When In10Sb3PAs6 [P1, #1] is calculated with DFT (PBEsol), the mean Sb–neighbor distance (4 nearest neighbors) is 2.799 Å.

We ran DFT (PBEsol) on GaAl5Sb6 [Pm, #6] and found that its cell length a is 7.539 Å, its unit-cell parameter b is 4.361 Å, its lattice constant c is 10.66 Å, its density ρ is 4.429 g/cm3, its average distance from each atom to its closest neighbor is 2.663 Å and its conventional unit cell angle β is 90.06 °.

We ran DFT (r2SCAN) on a neutral H interstitial in PbSiGe2 [R3m, #160] (28-atom cell) and found that its density of states N(E) averaged over approximately E_F ± 0.4 eV is 0.195 states/eV per atom.

We ran DFT (PBE) on Mn2Co2AlIn3 [Fmmm, #69] and found that its density of states N(E) averaged over approximately E_F ± 0.4 eV is 0.972 states/eV per atom, its near-E_F spin polarization is -43.55 % and its largest on-site spin moment is 3.139 Bohr magnetons.

We ran AM05 on Co3PdGeSi3 [R3] and found that its density of states N(E) averaged over approximately E_F ± 0.4 eV is 0.372 states/eV per atom.

When RhCoAl2 [P4/mmm, #123] is calculated with DFT (r2SCAN), the density of states N(E) averaged over approximately E_F ± 0.4 eV is 0.269 states/eV per atom, the near-E_F spin polarization is 38.55 % and the largest on-site spin moment is 0.601 Bohr magnetons.

When the (100) surface of Zr2Ni2In [P4/mbm] (10.7 Å film) is calculated with MACE-MPA-0 (machine-learned potential), the surface energy per unit area is 1.71 J m-2.

We ran DFT (PBEsol) on Pb3C2Ge [P3m1] and found that its ΔH_f is 1.17 eV atom⁻¹.

When a (010) film of CoNiSi2 (about 12 Å thick (on the ordered crystal's own axes), with Pt for the outermost Co) is calculated with DFT (PBEsol), the average distance from each atom to its closest neighbor is 2.281 Å, the distance between the outermost atomic planes is 10.83 Å and the substituent–host nearest-neighbor distance in the film is 2.309 Å.

We ran DFT (PBEsol) on the (0001) surface of TaNb2Ru9 [P-3m1] (13.3 Å film) and found that its vacuum work function is 4.77 eV.

We ran PBE+D3 on a B1 LuSe(110) slab (4.0 Å film) and found that its surface energy per unit area is 1.11 J m-2.

When a neutral Th-on-Al antisite in ThAl4C4 [I4/m] (27-atom cell) is calculated with DFT (r2SCAN), the density of states N(E) averaged over approximately E_F ± 0.4 eV is 0.103 states/eV per atom.

When Al2In2P2AsSb [Pm] is calculated with DFT (r2SCAN), the harmonic average of the effective mass of holes over crystal directions is 0.194 m_e, the Γ-point frequency of the computational cell's topmost phonon branch is 403.6 1/cm and the enthalpy of mixing ΔH_mix from the Pm end members In4P2AsSb and Al4P2AsSb is 15.01 meV per atom.

We ran DFT (PBEsol) on a neutral O vacancy defect in Sc2O2S [P63/mmc, #194] (30-atom cell, from the pure elements) and found that its formation energy is 5.90 eV.

We ran DFT (r2SCAN) on a TiP-type HfAs(11-20) slab (3.8 Å film) (remark: doubtful: it includes the strain energy of another functional's geometry) and found that its surface energy per unit area is 1.07 J m-2.

We ran DFT (PBE) on Mo2N [R-3m, #166] and found that its volume is 12.2 Å³ per atom. In the lab, Mo2N (I41/amd) shows a volume of 11.76 Å³/atom (diffraction).

When Hf substituting for Ti in TiAl2 [I41/amd] (1 in 8) is calculated with TPSS, the density of states N(E) averaged over approximately E_F ± 0.4 eV is 0.432 states/eV per atom.

When neutral Ta on the Mn site in TaMnB4 [R3m, #160] (under +1% of biaxial strain in the (0001) plane, 24-atom cell, from the pure elements) is calculated with PET-OMat-S (machine-learned potential), the formation energy is 0.17 eV.

When a neutral Mg vacancy in β-MgCl2 [P-3m1] (27-atom cell) is calculated with vdW-DF-cx, the total magnetic moment per cell is 1.931 Bohr magnetons and the largest on-site spin moment is 0.292 Bohr magnetons.

We ran hybrid DFT (HSE06) on a Pb3CdS4(11-20) slab [R-3m, #166] (8.2 Å film) and found that its ionisation energy is 5.27 eV.

We ran PET-OMat-S (machine-learned potential) on a CsCl-type CsH(110) slab [Pm-3m, #221] (5.4 Å film) and found that its surface energy per unit area is 0.13 J m-2.

When a neutral Ge vacancy defect (site 3 of 3) in Ge3Si3N8 [Pm, #6] (28-atom cell) is calculated with hybrid DFT (HSE06), the calculated maximum gap around the Fermi energy is 1.838 eV, the calculated gap between the highest occupied and lowest unoccupied levels is 1.032 eV, the total magnetic moment per cell is 4 Bohr magnetons and the largest on-site spin moment is 0.620 Bohr magnetons.

When Bi incorporated on the S sublattice in sulvanite-type Cu3TaS4 (1 in 16) is calculated with DFT (LDA) (remark: doubtful), the total magnetic moment per cell is 0.492 Bohr magnetons and the largest on-site spin moment is 0.127 Bohr magnetons.

When a zincblende GaN(110) slab [F-43m, #216] (6.4 Å film) is calculated with GLLB-SC, the calculated band-gap energy is 3.44 eV. In the lab, bulk GaN (zincblende, F-43m) shows a band gap of 3.23 eV (direct, modulated photoreflectance).